Calculated properties

PET-OMAD-S (machine-learned potential) run on Rh3AgPt (R3m) finished: C44 = 73.66 GPa, VRH Poisson's ratio = 0.315, polycrystalline P-wave velocity = 5.035 km/s, aggregate shear-wave velocity V_S = 2.619 km/s, Debye temperature (elastic) = 359.0 K
PET-OMAD-S (machine-learned potential) run on NbTaLi2O6 (R-3) finished: C44 = 100.9 GPa, VRH Poisson's ratio = 0.236, polycrystalline P-wave velocity = 6.560 km/s, aggregate shear-wave velocity V_S = 3.856 km/s, Debye temperature (elastic) = 579.9 K
DFT-PBE run on Cu (Fm-3m) finished: C44 = 76.68 GPa, VRH Poisson's ratio = 0.340, polycrystalline P-wave velocity = 4.830 km/s, aggregate shear-wave velocity V_S = 2.380 km/s, Debye temperature (elastic) = 346.7 K [experiment: C44 = 75.6 GPa (single crystal, 300 K, ultrasonic pulse-echo), Poisson's ratio = 0.36 (>99.95% purity), longitudinal speed of sound = 5.01 km/s (298 K), transverse speed of sound = 2.33 km/s (293 K, ultrasonic), Debye temperature = 343 K (low-temperature value)]
PET-OMat-S (machine-learned potential) run on NiCo2Cu (P3m1) finished: C44 = 61.26 GPa, VRH Poisson's ratio = 0.305, polycrystalline P-wave velocity = 5.564 km/s, aggregate shear-wave velocity V_S = 2.949 km/s, Debye temperature (elastic) = 440.6 K
GFN1-xTB (tight binding) run on boron arsenide (P6_3/mmc), 3 GPa finished: C44 = 8.96 GPa, VRH Poisson's ratio = 0.287 [experiment: BAs (cubic, F-43m) at ambient pressure: Poisson's ratio = 0.22]
PET-OMat-S (machine-learned potential) run on WSrO2Se (P4/mmm) finished: C44 = 13.09 GPa, VRH Poisson's ratio = 0.330
DFT-PBEsol run on titanium nitride finished: C44 = 170.9 GPa, VRH Poisson's ratio = 0.227, polycrystalline P-wave velocity = 10.15 km/s, aggregate shear-wave velocity V_S = 6.032 km/s, Debye temperature (elastic) = 945.5 K [experiment: C44 = 163 GPa (cubic), Poisson's ratio = 0.19 (cubic), longitudinal speed of sound = 9.4 km/s (Brillouin scattering), transverse speed of sound = 5.72 km/s (Brillouin scattering), Debye temperature = 636 K (B1, calorimetric, computed per mole of metal atoms only, low-temperature specific heat)]
SevenNet-0 (machine-learned potential) run on Zr4Hf2CN5 (P3m1) finished: C44 = 123.4 GPa, VRH Poisson's ratio = 0.319, polycrystalline P-wave velocity = 6.627 km/s, aggregate shear-wave velocity V_S = 3.415 km/s, Debye temperature (elastic) = 494.0 K
SevenNet-l3i5+D3(BJ) (machine-learned potential) run on Al4TeSe2S (P3m1) finished: C44 = 4.55 GPa
BLYP run on CsCl-type AuLi (Pm-3m), on the lattice of AuZn finished: C44 = 21.69 GPa, VRH Poisson's ratio = 0.365
MACE-MPA-0 (machine-learned potential) run on Cd4Mg3O7 (R3m) finished: C44 = 16.11 GPa, VRH Poisson's ratio = 0.377, polycrystalline P-wave velocity = 4.945 km/s, aggregate shear-wave velocity V_S = 2.201 km/s, Debye temperature (elastic) = 300.4 K
PET-OMAD-S+D3(BJ) (machine-learned potential) run on GaIn3Se3S (P3m1) finished: C44 = 11.07 GPa, VRH Poisson's ratio = 0.291